Computed values

When Zn2CrS4 (C2/m) is calculated with r2SCAN+rVV10, the largest site-resolved magnetic moment is 2.80 μ_B, the saturation magnetisation μ_0M_s is 0.00 T and the energy advantage of parallel spin alignment over the best alternative arrangement is -7 meV per magnetic atom.
We ran r2SCAN meta-GGA on a (021)-oriented surface of sodium titanium niobium telluride (Na2Ti2NbTe5) (Pmm2, No. 25) and found that its surface energy γ is 0.4 J m-2.
When potassium nickel aluminum oxide (K2NiAlO4) (I-4, No. 82) is calculated with r2SCAN+U, the heat of formation is -2.0 eV per atom.
When barium iron nickel nitride (Ba2FeNi2N2) (Cmce, No. 64) is calculated with r2SCAN meta-GGA, the atomic volume is 20 Å³/atom.
When La3Ti2N5 (I4/mmm) is calculated with r2SCAN meta-GGA, the theoretical band gap is 0.0 eV.
We ran r2SCAN meta-GGA on Cu3AsO4 (I-42m) and found that its net spin moment is 0.0 μ_B/atom.
We ran r2SCAN meta-GGA on sodium tungsten silicide (NaWSi2) (Cmcm, No. 63) (remark: the magnetic order is undecided) and found that its net spin moment is 0.0 μ_B/atom.
When KMoNbO6Sr (Fddd, No. 70) is calculated with r2SCAN meta-GGA, the heat of formation is -2.7 eV per atom.
When a (211)-oriented surface of barium manganese titanium oxide (Ba4Mn2Ti2O11) (P4_2/mmc, No. 131) is calculated with r2SCAN meta-GGA, the surface energy γ is 0.9 J m-2.
We ran r2SCAN meta-GGA on the (11-1) B2Ir11RhSc2Sn2 surface (Cm, No. 8) and found that its surface energy γ is 2.3 J m-2.
When VSe (R-3m) is calculated with r2SCAN+rVV10, the atomic volume is 18 Å³/atom. In experiments on VSe (P63/mmc), the volume is 16.59 Å³/atom (diffraction).
When the Ti-Mn compound Ti5Mn4 (I4/mmm, No. 139) is calculated with r2SCAN meta-GGA, the heat of formation is -0.1 eV per atom.